{"compound": "GeSi3", "space_group": "Pmn2_1", "method": "GFN1-xTB (tight binding)", "volume [Å³ per atom]": 22.6}
{"compound": "Cu3Bi", "space_group": "Fm-3m", "method": "PET-OMat-S (machine-learned potential)", "volume [Å³ per atom]": 16.3}
{"compound": "zinc telluride", "experiment": "volume 28.22 Å³/atom (diffraction)", "method": "r2SCAN meta-GGA", "volume [Å³ per atom]": 28.3}
{"compound": "FeNiB", "space_group": "Amm2", "method": "MACE-MPA-0 (machine-learned potential)", "volume [Å³ per atom]": 9.0}
{"compound": "Cs2BaSnI6", "space_group": "P4/m", "system": "-1% equibiaxial strain in (001)", "method": "PET-MAD-S 1.6 (machine-learned potential)", "volume [Å³ per atom]": 50.9}
{"compound": "InBNP", "space_group": "P3m1", "method": "PET-OMAD-S+D3(BJ) (machine-learned potential)", "volume [Å³ per atom]": 14.8}
{"compound": "Hf2N2S", "space_group": "P-3m1", "method": "SevenNet-l3i5 (machine-learned potential)", "volume [Å³ per atom]": 14.4}
{"compound": "Hf2Ti3NbN6", "space_group": "C2/m", "system": "+2% equibiaxial strain in (001)", "method": "PET-MAD-S 1.6 (machine-learned potential)", "volume [Å³ per atom]": 10.8}
{"compound": "zinc-blende GaP", "space_group": "F-43m", "experiment": "volume 20.24 Å³/atom (diffraction)", "method": "PBE+SOC", "volume [Å³ per atom]": 21.2}
{"compound": "GeSi2N4", "space_group": "R3m", "system": "under an applied pressure of 5 GPa", "method": "DFT-LDA", "volume [Å³ per atom]": 8.5}
{"compound": "palladium", "experiment": "volume 14.75 Å³/atom (diffraction)", "method": "SevenNet-0 (machine-learned potential)", "volume [Å³ per atom]": 15.5}
{"compound": "Mg3Zn3S5Se", "space_group": "P3m1", "method": "PBEsol+U", "volume [Å³ per atom]": 21.1}